Simulation summary

A (101̄0)-oriented surface of Fe₂Co (P3̄m1) (thickness t = 6.9 Å) was studied in r2SCAN meta-GGA, where its DOS within ~0.2 eV of E_F equals 0.493 states/eV per atom, its spin polarization P close to the Fermi level equals -46.07 % and its max. atomic spin moment m_s equals 3.114 μB.
Hf2CrN3 (Immm) was studied in HSE06 hybrid DFT (remark: doubtful: it includes the strain energy of another functional's geometry), where its formation energy from the elements equals -1.39 eV atom⁻¹.
Within AM05, the neutral In vacancy (site 6 of 6) in In₆Al₂P₅Sb₃ (Pm) (calculated in a cell of 32 atoms) (remark: doubtful: the moment doesn't fit the electron count, so bands are partly filled on this k-mesh) is found to have a theoretical energy of the lowest unoccupied state relative to the highest occupied state of 0.000 eV.
Within r2SCAN meta-GGA, a (001)-oriented film of MoCoNi₂ (~8 Å thick ({0001} of the parent hexagonal lattice)) is found to have a DOS within ~0.2 eV of E_F of 0.817 states/eV per atom.
An atomically thin sheet of CoSeBr (C2/m) (2 monolayers) was studied in HISS, where its electron affinity equals 4.33 eV.
The neutral S vacancy (site 2 of 3) in a sheet of TaWS₃Se (calculated in a cell of 36 atoms) was studied in HSE06 hybrid DFT, where its DOS within ~0.4 eV of E_F equals 0.153 states/eV per atom.
Within TASK, the neutral C vacancy (site 4 of 6) in TiHf₄NbC₆ (P3m1) (calculated in a cell of 48 atoms) is found to have a DOS within ~0.4 eV of E_F of 0.183 states/eV per atom.
Within DFT (PBEsol), BaAu2AgGa (I-4m2) is found to have a DOS within ~0.2 eV of E_F of 0.393 states/eV per atom, a Voigt–Reuss–Hill shear modulus of 12.22 GPa, a Young's modulus (Voigt–Reuss–Hill average) of 34.67 GPa, a C11 of 81.12 GPa, a C12 of 58.58 GPa and a C13 of 69.00 GPa.
Within MS-B86bl, SrNbNO2 (I4cm) is found to have a formation energy from the elements of -2.18 eV atom⁻¹.
Within HSE06 hybrid DFT, N substituting for O (site 4 of 4) in Sc2TaNbO8 (C2) (1 in 32) is found to have an energy of substitution of 5.48 eV.
A (101)-oriented surface of SrCoZnP (P4/nmm) (thickness t = 3.5 Å) was studied in HSEsol, where its spin polarization P close to the Fermi level equals 26.08 % and its max. atomic spin moment m_s equals 1.284 μB.
A (100)-oriented surface of In₄GaTe₅ (Immm) (thickness t = 8.6 Å) was studied in DFT (PBEsol) (remark: doubtful: this method may have relaxed the cell to another structure than the given one), where its DOS within ~0.2 eV of E_F equals 0.468 states/eV per atom.
Within HSE06 hybrid DFT, Mg₂Pd₉Au (P4/mmm) is found to have a DOS within ~0.4 eV of E_F of 0.617 states/eV per atom.
A (110)-oriented surface of MgYPt₂ (Fm3̄m) (thickness t = 7.0 Å) was studied in HSE06 hybrid DFT, where its theoretical E_g equals 0.00 eV.
The (100) surface of Ta6Ru5Rh (C2/m) (12.5 Å film) was studied in HSE06 hybrid DFT, where its theoretical E_g equals 0.00 eV.
Within HSE06 hybrid DFT, neutral antisite Pd on the Au sublattice (next to 5 Au and 5 Zr) in Zr₂PdAu₃ (P4mm) (24-atom supercell, elemental reference states) (remark: doubtful: it includes the strain energy of another functional's geometry) is found to have an E_form of -0.76 eV.
Te-site N in CdI2-type PdTe₂ (1 out of 18) was studied in r2SCAN+D3(BJ), where its DOS within ~0.4 eV of E_F equals 0.445 states/eV per atom.
Within DFT (PBEsol), the neutral Ti vacancy (site 2 of 2) in Ti₂IrO₅ (C2/m) (calculated in a cell of 48 atoms) is found to have a DOS within ~0.4 eV of E_F of 0.401 states/eV per atom, a spin polarization P close to the Fermi level of 24.87 %, a total magnetic moment per cell of 1.91 μB and a max. atomic spin moment m_s of 0.264 μB.
Lu2Si2O7 (P21/c) was studied in r2SCAN meta-GGA, where its theoretical minimum direct band gap equals 5.494 eV. In experiments on Lu2Si2O7 (C2/m), the optical gap is 7.15 eV (10 K, exciton peak in synchrotron VUV luminescence excitation).
SrRhAuGa₂ (P4/nmm) was studied in MS-B86bl, where its DOS within ~0.2 eV of E_F equals 0.431 states/eV per atom.
Within HSE06 hybrid DFT, D024 TiPd₃ (P6₃/mmc) is found to have a DOS within ~0.4 eV of E_F of 0.256 states/eV per atom.
Within SevenNet-0 (machine-learned potential), Ir₂PdSi₂ (P4/mbm) is found to have a C44 of 29.14 GPa, a Poisson's ratio (Voigt–Reuss–Hill average) of 0.436, a polycrystalline P-wave velocity of 4.738 km/s, an isotropic aggregate V_S of 1.597 km/s and an elastic Debye temperature θ_D of 224.1 K.
Within optPBE-vdW, a (100)-oriented surface of Co₂Cu₅ (C2/m) (thickness t = 12.3 Å) is found to have a total magnetic moment per atom of 0.43 μ_B/atom.
Hf₆Ti₆AlIn₃ (Fmm2) was studied in PET-OMAD-S (machine-learned potential), where its isotropic aggregate V_S equals 2.172 km/s and its elastic Debye temperature θ_D equals 270.6 K.